Simulation summary

When LaScAl2O6 (space group No. 155) is calculated with PBE, the theoretical E_gap is 3.80 eV. We ran PBEsol on MgTe3 (space group No. 113) ((001) biaxial strain, ε_∥ = -3%, ε_⊥ = 0) and found that its mean nearest-neighbour distance is 2.805 Å, its shortest bond length from Mg to its first coordination sphere is 2.786 Å and its longest Mg bond length in the first coordination shell is 2.786 Å. When TiCo6Ge6 (space group No. 191) is calculated with MACE-MPA-0 (machine-learned potential), the atomic volume is 13.1 Å^3/atom. When a freestanding sheet of Sb2Te3 (diantimony tritelluride) is calculated with PET-MAD-S 1.6 (machine-learned potential), the mean 2D Young's modulus is 44.35 N/m. When KSbO3 (potassium metaantimonate) (space group No. 148) is calculated with r2SCAN (remark: doubtful), the hole conductivity effective mass (directional harmonic mean) is 4.000 m0. When Ga3AlP4 (space group Amm2) (+2% biaxial strain in the (001) plane, other dimensions held) is calculated with PW91, the conduction-band effective mass is 0.10 m0. When KInSe2 (space group No. 122) (-2% biaxial strain parallel to (001)) is calculated with PET-OMat-S (machine-learned potential), the strain-induced change in total energy is 2.641 meV per atom and the average in-plane stress (tensile positive) is -0.555 GPa. We ran PBE+D3(BJ) on CdSn3Zn2O6 (space group No. 99) (remark: doubtful: the gap is so narrow that the bands may be inverted) and found that its conduction-band effective mass is 0.67 m0. We ran r2SCAN on TiRu3O8 (space group No. 12) and found that its shortest bond length from O to its first coordination sphere is 1.937 Å and its longest O bond length in the first coordination shell is 2.010 Å. We ran WC on a freestanding sheet of HfZrTiSe6 (+1.5% in-plane biaxial strain) and found that its strain-induced change in total energy is 3.395 meV per atom and its mean in-plane stress (σ_xx + σ_yy)/2 (negative in compression) is 1.188 N/m. We ran PBE on α-titanium (space group No. 194) and found that its density of states within about 0.2 eV of the Fermi energy is 1.047 states/eV per atom and its average v_F is 2.794 10⁵ m/s. When rock-salt stannous telluride (uniaxial strain ∥ [110]: +0.8%) is calculated with vdW-DF-cx, the atomic volume is 31.5 Å^3/atom. In experiments on unstrained SnTe (Fm-3m), the volume is 31.55 Å³/atom (diffraction). We ran MACE-MPA-0 (machine-learned potential) on NbSe2 (space group I41/amd) and found that its atomic volume is 22.2 Å^3/atom. In the lab, NbSe2 (P-6m2) shows a volume of 22.24 Å³/atom (diffraction). When Sr2Pt5Cd5 (space group No. 187) is calculated with SevenNet-l3i5 (machine-learned potential), the atomic volume is 22.0 Å^3/atom. When AuCuO (space group No. 67) is calculated with revTPSS, the theoretical E_gap is 0.21 eV. When B1 potassium bromide is calculated with GW (G0W0@PBEsol), the theoretical E_gap is 7.04 eV. In the lab, it shows a band gap of 7.4 eV (rock salt, mostly low-temperature values). When CoRuAl2 (space group No. 123) is calculated with PET-OMat-S (machine-learned potential), the K_0 is 180 GPa. When LaFeIn4 (space group Pmma) is calculated with PBE, the maximum spin magnetic moment on a single atom is 1.430 Bohr magnetons. When HfSSe (space group No. 156) (-3% biaxial strain parallel to (0001)) is calculated with PBE0, the theoretical E_gap is 1.37 eV. When Sn2CSi (space group No. 160) (-1% biaxial strain parallel to (0001)) is calculated with PBE, the unit-cell parameter a is 3.882 Å, the unit-cell edge length c is 19.79 Å, the calculated density is 5.353 g/cm^3, the mean nearest-neighbour distance is 2.164 Å, the shortest bond length from Si to its first coordination sphere is 1.896 Å and the longest Si bond length in the first coordination shell is 1.896 Å. We ran PBEsol on ZrNbNi2 (space group Pm) and found that its calculated density is 8.267 g/cm^3, its mean nearest-neighbour distance is 2.552 Å, its unit-cell parameter a is 3.164 Å, its lattice parameter b is 3.961 Å, its unit-cell edge length c is 5.077 Å and its cell angle beta (conventional cell) is 107.8 °. When Hf3ZrO8 (space group No. 115) is calculated with GW (G0W0@PBE), the theoretical lowest direct bandgap is 6.063 eV. When Ta2Nb2CN3 (space group No. 187) is calculated with r2SCAN (remark: doubtful), the density of states within about 0.2 eV of the Fermi energy is 0.361 states/eV per atom. When Ba2BiNbO6 (space group No. 25) is calculated with PBE, the conduction-band effective mass is 1.53 m0.